Computed values

## hexagonal MnW₇Se₁₆ (space group P6̄m2, #187)
r2SCAN+rVV10 results
cell volume per atom: 20.7 Å^3/atom

## trigonal Mg₃Nb₆O₁₁ (space group P3̄m1, #164)
HSE06 results
cell volume per atom: 11.7 Å^3/atom
lab value: volume 11.80 Å³/atom (diffraction)

## LiAl2PN4 (space group Pmn21)
r2SCAN+rVV10 results
cell volume per atom: 9.8 Å^3/atom

## cubic Hf₄C₃N (space group Pm3̄m, #221)
r²SCAN results
cell volume per atom: 12.3 Å^3/atom